- MoTaW2 in Cmm2: DFT-PBE volume per atom 16.6 Å3/atom
- orthorhombic Si₃GeTa₂ in F222: PET-OMat-S (machine-learned potential) volume per atom 16.5 Å3/atom
- cubic Cs3Sb in Fm-3m, +0.8% biaxial strain in the (110) plane: PET-OMAD-S (machine-learned potential) volume per atom 46.3 Å3/atom
- rhombohedral In₂GaAlO₆ in R3, under biaxial strain of -3% in the (0001) plane: DFT-PBEsol volume per atom 10.3 Å3/atom
- cubic Ba₂TmVO₆ in Fm3̄m: PBE+U volume per atom 14.2 Å3/atom
- trigonal SiGe in P3̄m1: DFT (LDA) volume per atom 20.6 Å3/atom
- pyrochlore Y₂Hf₂O₇: DFT-PBE volume per atom 13.2 Å3/atom
- tetragonal Cu₂MnGaTe₄ in I4̄, under biaxial strain of +0.8% in the (001) plane: PET-OMat-S (machine-learned potential) volume per atom 28.0 Å3/atom
- monoclinic In₂GaAl₃As₆ in Cm: DFT (LDA) volume per atom 24.1 Å3/atom
- monoclinic Cd₈S₃Se₅ in P2/m: PET-OMAD-S (machine-learned potential) volume per atom 21.4 Å3/atom
- Sr2RuNbO6 in I4/m, +0.75% biaxial strain in the (001) plane: DFT-PBE volume per atom 12.9 Å3/atom
- Bi2RuFeO6 in R3, -3% uniaxial strain along [0001]: DFT-PBE volume per atom 12.6 Å3/atom
- cubic Nd₃Y₅Fe₂Zn₂ in F4̄3m: DFT-PBE volume per atom 25.1 Å3/atom
- rhombohedral Co₃NiSi₄ in R3: DFT-PBEsol volume per atom 10.7 Å3/atom
- Mg2SnGeO6 in R3, -1.6% uniaxial strain along [1-100]: MACE-MPA-0 (machine-learned potential) volume per atom 10.8 Å3/atom
- rutile TiO₂ in P4₂/mnm, under biaxial strain of -0.5% in the (001) plane: revPBE volume per atom 10.8 Å3/atom; vs measured: unstrained TiO2 (P42/mnm): volume = 10.39 Å³/atom (300 K, diffraction)
- orthorhombic CdZn₃S₂Te₂ in Cmm2, P2 site ordering: PET-MAD-S 1.6 (machine-learned potential) volume per atom 25.3 Å3/atom
- delta-VN: DFT-PBE volume per atom 8.7 Å3/atom; vs measured: volume = 8.77 Å³/atom (diffraction)
- CdZn3S3Se in R3m, +3% biaxial strain in the (0001) plane: SevenNet-0 (machine-learned potential) volume per atom 23.3 Å3/atom
- MnRuAs in P-62m: DFT-PBE volume per atom 14.8 Å3/atom; vs measured: volume = 14.76 Å³/atom (diffraction)
- tetragonal ZnIn₂Se₄ in I4̄, under biaxial strain of +2.25% in the (001) plane: PET-OMAD-S (machine-learned potential) volume per atom 27.0 Å3/atom; vs measured: unstrained ZnIn2Se4 (I-4): volume = 26.60 Å³/atom (diffraction)
- zinc-blende AlSb: optB86b-vdW volume per atom 29.8 Å3/atom; vs measured: volume = 28.86 Å³/atom (diffraction)
- trigonal VMoC in P3m1, under biaxial strain of +1% in the (112̄0) plane: rev-vdW-DF2 volume per atom 11.9 Å3/atom
- rhombohedral Tl₃AsSe₃ in R3m, under biaxial strain of -1% in the (101̄0) plane: PET-MAD-S 1.6 (machine-learned potential) volume per atom 30.2 Å3/atom; vs measured: unstrained Tl3AsSe3 (R3m): volume = 28.50 Å³/atom (diffraction)
- ZnTe in P6222: PBE+D3(BJ) volume per atom 25.2 Å3/atom; vs measured: ZnTe (F-43m): volume = 28.22 Å³/atom (diffraction)
- cubic YFe₄Ni₃O₁₂ in Im3̄: PBE+U volume per atom 10.4 Å3/atom
- hexagonal YCo₅ in P6/mmm, under biaxial strain of -1% in the (0001) plane: DFT-PBEsol volume per atom 12.9 Å3/atom; vs measured: unstrained YCo5 (P6/mmm): volume = 13.88 Å³/atom (diffraction)
- monoclinic Sn₄Ge₄SeTe₇ in Cm, under biaxial strain of -0.75% in the (100) plane: PET-MAD-S 1.6 (machine-learned potential) volume per atom 30.4 Å3/atom
- hexagonal NbMoPt₆ in P6̄m2: DFT-r2SCAN volume per atom 15.5 Å3/atom
- 2H-WSe2 in P63/mmc, -1.5% biaxial strain in the (0001) plane: GFN1-xTB (tight binding) volume per atom 18.4 Å3/atom; vs measured: unstrained WSe2 (P63/mmc): volume = 20.15 Å³/atom (diffraction)
- tetragonal Ba₃SrZr₂Pb₂O₁₂ in I4mm: DFT-PBEsol volume per atom 15.0 Å3/atom
- trigonal Na₂LiF₃ in P3̄m1, under biaxial strain of +2% in the (0001) plane: RPBE volume per atom 12.7 Å3/atom